## GeO<sub>3</sub>Pb in P4mm
DFT-HSE06 results
cell volume per atom: 13 Å3/atom
experiment: GeO3Pb (R-3): volume = 17.08 Å³/atom (293 K, diffraction)

## Br<sub>3</sub>Sb in R-3
r2SCAN+rVV10 results
cell volume per atom: 35 Å3/atom
experiment: Br3Sb (P212121): volume = 34.39 Å³/atom (diffraction)